When AgGaSe2 (I-42d) is measured, the thermal conductivity is 0.011 W/(cm K) (chalcopyrite, single crystal). Boltzmann equation in PBEsol gives chalcopyrite AgGaSe₂ (temperature: 300) an average lattice thermal conductivity at 300 K from the Boltzmann transport equation (PBEsol) of 1.05 W/(m K), a lattice thermal conductivity along the least conductive direction at 300 K (BTE, PBEsol) of 1.02 W/(m K), a PBEsol-BTE phonon thermal conductivity anisotropy factor (maximum/minimum) at T = 300 K of 1.05, a PBEsol-BTE average phonon linewidth normalized by frequency at 300 K of 4.54 % and a coherence fraction κC/κL at 300 K (PBEsol, BTE) of 10.80 %.
Boltzmann equation in PBEsol predicts that Mo3Se3Br (space group R-3) (temperature: 300) (remark: without scattering by electrons; metallic, and in good metals electrons carry most of the heat; the lattice part leaves out scattering by electrons, so may be too high) has an average lattice thermal conductivity at 300 K from the Boltzmann transport equation (PBEsol) of 5.24 W/(m K), a lattice thermal conductivity along the least conductive direction at 300 K (BTE, PBEsol) of 5.12 W/(m K) and a PBEsol-BTE phonon thermal conductivity anisotropy factor (maximum/minimum) at T = 300 K of 1.07.
Boltzmann equation in PBEsol predicts that defect chalcopyrite Al₂CdSe₄ (space group I4̄) (temperature: 300, grain: 20) has an average lattice thermal conductivity at 300 K from the Boltzmann transport equation (PBEsol) of 4.33 W/(m K), a lattice thermal conductivity along the least conductive direction at 300 K (BTE, PBEsol) of 4.28 W/(m K), a PBEsol-BTE phonon thermal conductivity anisotropy factor (maximum/minimum) at T = 300 K of 1.03, a PBEsol-BTE average phonon linewidth normalized by frequency at 300 K of 1.10 %, a coherence fraction κC/κL at 300 K (PBEsol, BTE) of 1.00 % and a mean phonon thermal conductivity κph at 300 K and 20 nm grain size from the Boltzmann transport equation with PBEsol force constants of 1.23 W/(m K).
Boltzmann equation in PBEsol predicts that chalcopyrite AgAlTe₂ (temperature: 300, grain: 20) has an average lattice thermal conductivity at 300 K from the Boltzmann transport equation (PBEsol) of 2.13 W/(m K), a lattice thermal conductivity along the least conductive direction at 300 K (BTE, PBEsol) of 2.04 W/(m K), a PBEsol-BTE phonon thermal conductivity anisotropy factor (maximum/minimum) at T = 300 K of 1.07, a PBEsol-BTE average phonon linewidth normalized by frequency at 300 K of 2.32 %, a coherence fraction κC/κL at 300 K (PBEsol, BTE) of 3.80 % and a mean phonon thermal conductivity κph at 300 K and 20 nm grain size from the Boltzmann transport equation with PBEsol force constants of 0.752 W/(m K).
In the lab, CaMgO4Si (Pnma) shows a thermal conductivity of 3.18 W/(m K) (monticellite, 298 K). Boltzmann equation in PBEsol gives monticellite (CaMgO₄Si) (space group Pnma) (temperature: 300) an average lattice thermal conductivity at 300 K from the Boltzmann transport equation (PBEsol) of 6.52 W/(m K), a lattice thermal conductivity along the least conductive direction at 300 K (BTE, PBEsol) of 4.78 W/(m K), a PBEsol-BTE phonon thermal conductivity anisotropy factor (maximum/minimum) at T = 300 K of 1.56, a PBEsol-BTE average phonon linewidth normalized by frequency at 300 K of 1.63 % and a coherence fraction κC/κL at 300 K (PBEsol, BTE) of 6.70 %.
In experiments on CuGaTe2 (I-42d), the thermal conductivity is 8 W/(m K) (polycrystal, 295 K, laser flash with Dulong-Petit heat capacity). Boltzmann equation in PBEsol predicts that chalcopyrite CuGaTe₂ (space group I4̄2d) (temperature: 300) has an average lattice thermal conductivity at 300 K from the Boltzmann transport equation (PBEsol) of 12.89 W/(m K), a lattice thermal conductivity along the least conductive direction at 300 K (BTE, PBEsol) of 12.89 W/(m K), a PBEsol-BTE phonon thermal conductivity anisotropy factor (maximum/minimum) at T = 300 K of 1.00, a PBEsol-BTE average phonon linewidth normalized by frequency at 300 K of 1.02 % and a coherence fraction κC/κL at 300 K (PBEsol, BTE) of 1.42 %.
Boltzmann equation in PBEsol predicts that Al₂GaN₃ (space group Cm) (temperature: 300) has an average lattice thermal conductivity at 300 K from the Boltzmann transport equation (PBEsol) of 117.53 W/(m K), a lattice thermal conductivity along the least conductive direction at 300 K (BTE, PBEsol) of 94.88 W/(m K), a PBEsol-BTE phonon thermal conductivity anisotropy factor (maximum/minimum) at T = 300 K of 1.52, a PBEsol-BTE average phonon linewidth normalized by frequency at 300 K of 0.29 % and a coherence fraction κC/κL at 300 K (PBEsol, BTE) of 0.11 %.
In experiments on O2Ti (phase not stated), the thermal conductivity is 0.09 W/(cm K) (273 K). Boltzmann equation in PBEsol predicts that cotunnite-type O₂Ti (space group Pnma) (temperature: 300) has an average lattice thermal conductivity at 300 K from the Boltzmann transport equation (PBEsol) of 5.94 W/(m K), a lattice thermal conductivity along the least conductive direction at 300 K (BTE, PBEsol) of 4.72 W/(m K), a PBEsol-BTE phonon thermal conductivity anisotropy factor (maximum/minimum) at T = 300 K of 1.43, a PBEsol-BTE average phonon linewidth normalized by frequency at 300 K of 3.40 % and a coherence fraction κC/κL at 300 K (PBEsol, BTE) of 15.00 %.
Boltzmann equation in PBEsol predicts that AlCOSc (space group R3̄m) (temperature: 300, grain: 20) has an average lattice thermal conductivity at 300 K from the Boltzmann transport equation (PBEsol) of 14.90 W/(m K), a lattice thermal conductivity along the least conductive direction at 300 K (BTE, PBEsol) of 14.73 W/(m K), a PBEsol-BTE phonon thermal conductivity anisotropy factor (maximum/minimum) at T = 300 K of 1.02, a PBEsol-BTE average phonon linewidth normalized by frequency at 300 K of 2.58 %, a coherence fraction κC/κL at 300 K (PBEsol, BTE) of 2.17 % and a mean phonon thermal conductivity κph at 300 K and 20 nm grain size from the Boltzmann transport equation with PBEsol force constants of 5.26 W/(m K).
Boltzmann equation in PBEsol gives Au₂BaO₄ (space group I4₁/a) (temperature: 300) an average lattice thermal conductivity at 300 K from the Boltzmann transport equation (PBEsol) of 10.35 W/(m K), a lattice thermal conductivity along the least conductive direction at 300 K (BTE, PBEsol) of 9.57 W/(m K), a PBEsol-BTE phonon thermal conductivity anisotropy factor (maximum/minimum) at T = 300 K of 1.25, a PBEsol-BTE average phonon linewidth normalized by frequency at 300 K of 1.81 % and a coherence fraction κC/κL at 300 K (PBEsol, BTE) of 2.30 %.
Boltzmann equation in PBEsol predicts that AlCuHg₂S₄ (space group I4̄) (temperature: 300) has an average lattice thermal conductivity at 300 K from the Boltzmann transport equation (PBEsol) of 1.25 W/(m K), a lattice thermal conductivity along the least conductive direction at 300 K (BTE, PBEsol) of 1.16 W/(m K), a PBEsol-BTE phonon thermal conductivity anisotropy factor (maximum/minimum) at T = 300 K of 1.12, a PBEsol-BTE average phonon linewidth normalized by frequency at 300 K of 3.45 % and a coherence fraction κC/κL at 300 K (PBEsol, BTE) of 7.34 %.
Boltzmann equation in PBEsol gives AlBCu₂S₄ (space group I4̄) (temperature: 300) an average lattice thermal conductivity at 300 K from the Boltzmann transport equation (PBEsol) of 7.67 W/(m K), a lattice thermal conductivity along the least conductive direction at 300 K (BTE, PBEsol) of 7.52 W/(m K), a PBEsol-BTE phonon thermal conductivity anisotropy factor (maximum/minimum) at T = 300 K of 1.06, a PBEsol-BTE average phonon linewidth normalized by frequency at 300 K of 1.71 % and a coherence fraction κC/κL at 300 K (PBEsol, BTE) of 1.61 %.
Experimentally, As2SiZn (I-42d) has a thermal conductivity of 14 W/(m K) (298 K). Boltzmann equation in PBEsol gives chalcopyrite As₂SiZn (temperature: 300, grain: 20) an average lattice thermal conductivity at 300 K from the Boltzmann transport equation (PBEsol) of 19.24 W/(m K), a lattice thermal conductivity along the least conductive direction at 300 K (BTE, PBEsol) of 17.48 W/(m K), a PBEsol-BTE phonon thermal conductivity anisotropy factor (maximum/minimum) at T = 300 K of 1.15, a PBEsol-BTE average phonon linewidth normalized by frequency at 300 K of 0.52 %, a coherence fraction κC/κL at 300 K (PBEsol, BTE) of 0.83 % and a mean phonon thermal conductivity κph at 300 K and 20 nm grain size from the Boltzmann transport equation with PBEsol force constants of 3.52 W/(m K).
Boltzmann equation in PBEsol gives ordered Mg₀.₈₇₅Hg₀.₀₆₂₅Zn₀.₀₆₂₅O (space group P4/mmm) (temperature: 300, grain: 20) an average lattice thermal conductivity at 300 K from the Boltzmann transport equation (PBEsol) of 7.35 W/(m K), a PBEsol-BTE average phonon linewidth normalized by frequency at 300 K of 1.84 % and a mean phonon thermal conductivity κph at 300 K and 20 nm grain size from the Boltzmann transport equation with PBEsol force constants of 3.79 W/(m K).
Boltzmann equation in PBEsol predicts that Sc3GaS6 (space group R3) (temperature: 300) has an average lattice thermal conductivity at 300 K from the Boltzmann transport equation (PBEsol) of 1.73 W/(m K), a lattice thermal conductivity along the least conductive direction at 300 K (BTE, PBEsol) of 1.62 W/(m K), a PBEsol-BTE phonon thermal conductivity anisotropy factor (maximum/minimum) at T = 300 K of 1.20, a PBEsol-BTE average phonon linewidth normalized by frequency at 300 K of 4.17 % and a coherence fraction κC/κL at 300 K (PBEsol, BTE) of 24.38 %.
Boltzmann equation in PBEsol gives Ag2Ga2Te3S (space group C2) (temperature: 300) an average lattice thermal conductivity at 300 K from the Boltzmann transport equation (PBEsol) of 1.25 W/(m K), a lattice thermal conductivity along the least conductive direction at 300 K (BTE, PBEsol) of 1.06 W/(m K), a PBEsol-BTE phonon thermal conductivity anisotropy factor (maximum/minimum) at T = 300 K of 1.31, a PBEsol-BTE average phonon linewidth normalized by frequency at 300 K of 3.32 % and a coherence fraction κC/κL at 300 K (PBEsol, BTE) of 5.85 %.